| Compound | Symmetry | Case | Functional | Remark | Result | measured |
|---|---|---|---|---|---|---|
| PdNiGe₂Si₂ | R3̄m | with the lattice vectors of CoNiGe₂Si₂ | r²SCAN | - | lowest zone-center optical phonon frequency (negative if imaginary) 58.63 cm⁻¹ | - |
| potassium calcium bismuth iodide (KCaBiI₆) | P312 | -0.8% isotropic strain within the (0001) plane | PBEsol | - | E(ε) − E(0) 0.387 meV per atom; average in-plane stress (σxx + σyy)/2 (tensile > 0) -0.169 GPa | - |
| Ca2AgSb | Fm-3m | - | LDA | - | aggregate compressional wave velocity VP 4.108 km s⁻¹; shear sound speed (polycrystalline) 2.350 km s⁻¹; Debye characteristic temperature from elastic data 268.3 K | - |
| strontium zirconium lead oxide (Sr₂ZrPbO₆) | Pm | - | vdW-DF3-opt2 | - | calculated energy band gap 1.7 eV | - |
| rutile SnO₂ | P4₂/mnm | - | LC-ωPBE | - | calculated energy band gap 8.4 eV | band gap 3.5 eV (rutile) |
| Zr₃Ti₃Ge₂Si | P6̄2m | - | PBEsol | - | mean density of states in a window of roughly ±0.4 eV centred on EF 0.731 states/eV per atom; G_Hill 85.12 GPa; VRH Young's modulus 212.9 GPa; stiffness matrix element C11 257.9 GPa; stiffness matrix element C12 74.91 GPa; stiffness matrix element C13 106.0 GPa | - |
| Fr₂AsCl₅ | I4mm | - | r2SCAN+SOC | - | orientationally averaged effective hole mass (harmonic average) 2.892 m0 | - |
| Cd₂Pb₂AsP₂Sb | C2 | - | PET-OMat-S (machine-learned potential) | - | volume 31 Å³/atom | - |
| InGe₂NbO₈ | I4̄m2 | - | r²SCAN | - | ΔEf -2.1 eV atom⁻¹ | - |
| B1 BaO | - | - | r²SCAN | without LO-TO splitting | highest optical phonon frequency at Γ 104 cm⁻¹ | highest zone-centre phonon 146 cm⁻¹ (infrared TO mode) |
| MgHg₃SeTe₃ | R3m | +1.6% isotropic strain within the (0001) plane | SOGGA | - | volume 33 Å³/atom | - |
| SrCa2As2 | P-3m1 | - | r²SCAN | - | calculated minimum vertical band gap 2.288 eV | - |
| BiTeF | P3m1 | uniaxially strained by +1.6% along [112̄0] | HSE06+D3 | - | calculated energy band gap 1.6 eV | - |
| NiCN₂ | P6̄m2 | at 16 GPa | PET-OMat-S (machine-learned potential) | - | highest zone-center phonon frequency of the computed cell 2011 cm⁻¹ | - |
| rubidium thallium lead chloride (RbTlPb₂Cl₆) | R3 | - | PET-OMAD-S (machine-learned potential) | without LO-TO splitting | highest optical phonon frequency at Γ 237 cm⁻¹ | - |
| Ag₃Pt₅ intermetallic | Amm2 | - | PBEsol | - | mean density of states in a window of roughly ±0.4 eV centred on EF 0.856 states/eV per atom | - |
| LaPdNi₄ intermetallic | Cmmm | - | optB88-vdW | - | net magnetization 0.2 Bohr magnetons per atom | - |
| inverse Heusler Mn₂RuSn | - | -1% isotropic strain within the (111) plane | BEEF-vdW | - | volume 16 Å³/atom | - |
| Sc2Zr2O7 | Fd-3m | - | MACE-MPA-0 (machine-learned potential) | - | G_Hill 71.85 GPa; VRH Young's modulus 187.4 GPa; stiffness matrix element C11 311.8 GPa; stiffness matrix element C12 83.52 GPa; stiffness matrix element C44 52.24 GPa; Hill-averaged Poisson ratio 0.304 | - |
| calcium lead oxide (CaPbO₃) | C2/m | - | r²SCAN | - | ΔEf -1.9 eV atom⁻¹ | - |
| rubidium potassium yttrium iodide (RbK₂YI₆) | R3̄ | - | r²SCAN | - | ΔEf -1.8 eV atom⁻¹ | - |
| In₃Ga₅Se₅S₃ | P3m1 | +0.75% isotropic strain within the (0001) plane | B1WC | - | calculated energy band gap 1.4 eV | - |
| AgSbS | Pmn21 | on the lattice of CuSbS | PBEsol+SOC | - | mean density of states in a window of roughly ±0.2 eV centred on EF 0.308 states/eV per atom | - |
| B₃NP₂ | Imm2 | - | r²SCAN | without LO-TO splitting | highest optical phonon frequency at Γ 958 cm⁻¹ | - |
| cadmium magnesium oxide (CdMg₃O₄) | R3m | - | PET-OMat-S (machine-learned potential) | - | stiffness matrix element C44 35.35 GPa; Hill-averaged Poisson ratio 0.327; aggregate compressional wave velocity VP 6.436 km s⁻¹; shear sound speed (polycrystalline) 3.263 km s⁻¹; Debye characteristic temperature from elastic data 458.7 K | - |
| Sc4NbTe4 | C2/m | - | vdW-DF-cx | - | mean density of states in a window of roughly ±0.2 eV centred on EF 0.782 states/eV per atom | - |
| MnVCo₆Ga₄ intermetallic | C2/m | - | optB86b-vdW | - | mean density of states in a window of roughly ±0.4 eV centred on EF 0.654 states/eV per atom; spin polarization near EF 29.06 %; highest spin magnetic moment among all atomic sites 2.899 μB | - |
| zirconium gallium silicide (ZrGaSi₂) | I4/mmm | - | PBEsol | without LO-TO splitting | highest optical phonon frequency at Γ 286 cm⁻¹ | - |
| AgHgPTe₄ | Pc | - | r²SCAN | - | volumetric mass density 6.485 g/cm^3; average nearest-neighbor distance 2.585 Å; a-axis lattice constant 6.992 Å; b 7.217 Å; length of lattice vector c 10.90 Å; β (conventional cell) 127.7 ° | - |
| indium antimonide (InSb) | - | at 3 GPa | r²SCAN | without LO-TO splitting | highest optical phonon frequency at Γ 189 cm⁻¹ | InSb (F-43m) at ambient pressure: highest zone-centre phonon 184.8 cm⁻¹ |
| NbWMoFe intermetallic | Imm2 | - | r²SCAN | - | volume 15 Å³/atom | - |
| Mo₄SnPN₂ | P6̄m2 | - | vdW-DF3-opt1 | - | mean density of states in a window of roughly ±0.2 eV centred on EF 0.473 states/eV per atom | - |